First-principles data

barium niobium tin oxide Ba2NbSnO6 (space group P4/mmm), external pressure of 5 GPa
functional: GGA-PBEsol
density of states within about 0.2 eV of the Fermi energy: 0.304 states/eV per atom

RbPb2O6I (space group Fm-3m)
functional: MACE-MPA-0 (machine-learned potential)
volume per atom: 17.3 A^3/atom

zirconium nitride fluoride (ZrNF) (space group F-43m)
functional: GGA-PBEsol
volume per atom: 11.4 A^3/atom

rutile niobium dioxide
functional: SevenNet-0 (machine-learned potential)
volume per atom: 12.2 A^3/atom
experimental value: NbO2 (I41/a): volume 11.71 Å³/atom (diffraction)

hexagonal GST124 (space group R-3m)
functional: WC
remark: doubtful: it includes the strain energy of another functional's geometry
E_f: -0.01 eV/atom
experimental value: formation enthalpy -79.14 kJ/mol (layered tetradymite-like, 298 K, silver-saturated, extrapolated from 455-505 K, EMF of galvanic cells)

WAl (space group P4/mmm)
functional: EAM (force field)
remark: doubtful: it relaxed to a cell whose proportions differ from the given one's by over 8%
elastic tensor component C11: 267.5 GPa
elastic tensor component C12: 83.33 GPa
elastic tensor component C13: 120.7 GPa
elastic tensor component C33: 220.8 GPa
elastic tensor component C44: 53.85 GPa

silver copper oxide AgCuO (space group Cmme), +2% [001] uniaxial strain
functional: GGA-PBEsol
volume per atom: 14.7 A^3/atom

WTeSe, 2D sheet, in-plane εxx = εyy = +2.25%
functional: GGA-PBEsol
frequency of the lowest Γ-point optical mode (negative values denote imaginary frequencies): 77.36 1/cm

rock-salt tantalum carbide (space group Fm-3m)
functional: r²SCAN
E_f: -0.72 eV/atom
experimental value: formation enthalpy -144.8 kJ/mol, or -0.7504 eV/atom (rock-salt, 298 K)

MnFe3 intermetallic (space group P2/m)
functional: MEAM (force field)
bulk modulus K: 160 GPa

strontium hafnium manganese oxide Sr2HfMnO6 (space group P4/mmm)
functional: PW91
remark: not the ground state; doubtful: it includes the strain energy of another functional's geometry
E_f: -2.94 eV/atom

InGaPAs (space group P3m1), +1% biaxial strain in the (11-20) plane, other dimensions held
functional: GGA-PBE
calculated Eg^dir: 0.237 eV

cesium rubidium indium fluoride Cs2RbInF6 (space group Fm-3m)
functional: PBE0
calculated energy gap: 8.33 eV

W2TeO9 (space group Cmmm)
functional: PET-OMAD-S (machine-learned potential)
frequency of the lowest Γ-point optical mode (negative values denote imaginary frequencies): -236.7 1/cm

manganese cobalt titanium oxide MnCoTi2O6 (space group R3)
functional: GGA-PBEsol
remark: not the ground state
maximum site-projected spin moment: 3.846 μ_B

Li2HgBi (space group F-43m)
functional: GGA-PBEsol
E_f: -0.28 eV/atom

ordered MgSe0.5S0.5 (space group P63mc)
functional: SevenNet-0 (machine-learned potential)
E_f: -1.32 eV/atom

VWCP (space group R3m)
functional: GGA-PBE
in-plane ρ0 × λ (⊥ c): 10.95 10⁻¹⁶ Ω m²
ρ × λ parallel to the c axis: 18.35 10⁻¹⁶ Ω m²

lutetium gallium aluminum oxide LuGa2AlO6 (space group R3)
functional: r²SCAN
remark: without LO-TO splitting
highest-frequency Γ mode without LO–TO splitting: 706 1/cm

hafnium molybdenum carbide Hf3MoC4 (space group Pm-3m)
functional: GGA-PBE
density of states within about 0.2 eV of the Fermi energy: 0.360 states/eV per atom

Ni3SO6 (space group R3)
functional: GGA-PBEsol
average electron effective mass: 1.80 mₑ

PtNi3SiGe3 (space group Pm)
functional: GGA-PBE
density of states within about 0.2 eV of the Fermi energy: 0.353 states/eV per atom
Hill-averaged shear modulus GH: 60.36 GPa
modulus of elasticity (Hill average): 157.7 GPa
Poisson's ratio (Voigt–Reuss–Hill average): 0.307
polycrystalline P-wave velocity: 4.929 km s⁻¹
polycrystalline transverse sound velocity: 2.602 km s⁻¹

TiO2-II (space group Pbcn), +1% uniaxial strain along [001]
functional: GGA-PBEsol
frequency of the lowest Γ-point optical mode (negative values denote imaginary frequencies): 141.9 1/cm

Sb3Al3PAs5 (space group P3m1)
functional: PET-OMat-S+D3(BJ) (machine-learned potential)
volume per atom: 26.9 A^3/atom

HgGeSe2 (space group Pmn21)
functional: GGA-PBEsol
remark: doubtful: the k-points may have missed a band edge, or a crossing of bands
average electron effective mass: 0.18 mₑ

Ni4SiGeO8 (space group F-43m), -3% (001) biaxial strain
functional: GGA-PBE
volume per atom: 9.6 A^3/atom

ordered Cd0.5Zn0.5Se (space group P-4m2), +1% (001) biaxial strain
functional: r²SCAN
calculated energy gap: 1.30 eV
experimental value: unstrained Cd0.5Zn0.5Se (alloy, F-43m): band gap 2.1 eV (experimental value quoted from Adachi's 2009 compilation)

Pb2SSe (space group R-3m), +1.5% biaxial strain in the (0001) plane
functional: PET-MAD-S 1.6 (machine-learned potential)
volume per atom: 28.5 A^3/atom

In4TeSe2S (space group P3m1), P3m1 site ordering, fraction of unlike pairs = 12%
functional: PBE+D4
E_rel (reference: P3m1 ordering, 25% unlike pairs): 0.323 meV/atom

ordered Ga0.5Al0.5P (space group Cm), +1.6% (001) biaxial strain
functional: GFN1-xTB (tight binding)
volume per atom: 22.3 A^3/atom

NbSF2 (space group P4/mmm)
functional: GGA-PBEsol
E_f: -2.06 eV/atom

vacancy-ordered double perovskite cesium hexachlorostannate (space group Fm-3m), +1.5% (001) biaxial strain
functional: HSE06@PBE
calculated Eg^dir: 4.024 eV
experimental value: unstrained Cs2SnCl6 (Fm-3m): optical gap 4.53 eV (powder, diffuse reflectance)